First-principles data

Within WC, VCo2Ni (R-3m) is found to have a total magnetic moment per atom of 0.14 Bohr magnetons per atom. Within r²SCAN, the (100) surface of Pd2Ni3 (C2/m) (3.7 Å film) is found to have a total magnetic moment per atom of 0.72 Bohr magnetons per atom. A (110)-oriented surface of half-Heusler NiMnSb (F-43m) (d_slab = 8.3 Å) was studied in GGA-PBEsol, where its total magnetic moment per atom equals 1.33 Bohr magnetons per atom. Within HSEsol, CoNiBr4 (C2/m) is found to have a total magnetic moment per atom of 0.83 Bohr magnetons per atom. tetragonal perovskite monostrontium ruthenate (I4/mcm) was studied in r²SCAN, where its total magnetic moment per atom equals 0.40 Bohr magnetons per atom. In the lab, SrRuO3 (Pnma) shows a net moment of 0.324 μB/atom (roughly, extrapolated to 0 K, by SQUID magnetometry, on a single crystal). Within MS2, a sheet of Hf2VSe6 is found to have a total magnetic moment per atom of 0.14 Bohr magnetons per atom. A (10-10)-oriented surface of MnCoS2 (P-3m1) (d_slab = 5.7 Å) was studied in GGA-PBE, where its total magnetic moment per atom equals 0.34 Bohr magnetons per atom. Within rev-vdW-DF2, a 2D slab of iron(III) oxychloride (Pmmn) (layer count 2) (remark: not the ground state) is found to have a total magnetic moment per atom of 1.31 Bohr magnetons per atom. diiron trioxide (R-3c) was studied in PBE+U, where its total magnetic moment per atom equals 1.99 Bohr magnetons per atom. Measurements on Fe2O3 (γ, defect spinel, Fd-3m) find a saturation moment per atom of 0.5 μB. A (11-20)-oriented surface of silver chromium diselenide (R3m) (d_slab = 5.6 Å) was studied in GGA-PBEsol, where its total magnetic moment per atom equals 0.75 Bohr magnetons per atom. Within GGA-PBE, cochromite (cobalt(II) chromite) (remark: not the ground state) is found to have a total magnetic moment per atom of 1.28 Bohr magnetons per atom. Experiment gives it a saturation moment per atom of 0.0257 μB (spinel, 4 K). Within LDA, β-iron monoboride (Pnma) is found to have a total magnetic moment per atom of 0.61 Bohr magnetons per atom. When it is measured, the saturation moment per atom is 0.56 μB (FeB type, bulk magnetic measurements). bcc elemental iron was studied in GGA-PBEsol, where its total magnetic moment per atom equals 2.11 Bohr magnetons per atom. Experiment gives Fe (Im-3m) a saturation moment per atom of 2.22 μB (from saturation magnetisation). Within GGA-PBE, Mn2Fe3 (Immm) (remark: doubtful) is found to have a total magnetic moment per atom of 0.37 Bohr magnetons per atom. The (11-20) surface of EuMnO2 (R-3m) (3.4 Å film) was studied in GGA-PBE (remark: not the ground state), where its total magnetic moment per atom equals 2.97 Bohr magnetons per atom. Within revTPSS, TiVMn2B2 (Fmm2) is found to have a total magnetic moment per atom of 0.16 Bohr magnetons per atom. Within LDA, a (001) thin film of manganous oxide (slab thickness of about 11 Å) (remark: not the ground state) is found to have a total magnetic moment per atom of 2.37 Bohr magnetons per atom. Within LDA, the (0001) surface of FeCo2 (P-3m1) (18.5 Å film) is found to have a total magnetic moment per atom of 1.85 Bohr magnetons per atom. A (001)-oriented surface of beta-manganese monoboride (d_slab = 8.1 Å) was studied in r²SCAN, where its total magnetic moment per atom equals 1.12 Bohr magnetons per atom. Within LDA, Co2SiGe (P4/mmm) is found to have a total magnetic moment per atom of 0.31 Bohr magnetons per atom. A (110)-oriented surface of TiCrN2 (P4/mmm) (d_slab = 6.2 Å) was studied in GGA-PBEsol, where its total magnetic moment per atom equals 0.68 Bohr magnetons per atom. A 2D slab of V2PAsS6 (Cm) (layer count 2) was studied in PBE+D3(BJ), where its total magnetic moment per atom equals 0.40 Bohr magnetons per atom. A (001)-oriented surface of FeSi-type manganese silicide (d_slab = 4.5 Å) was studied in GGA-PBE, where its total magnetic moment per atom equals 1.11 Bohr magnetons per atom. Within LDA, BiCrS2Br2 (Pmm2) is found to have a total magnetic moment per atom of 0.50 Bohr magnetons per atom.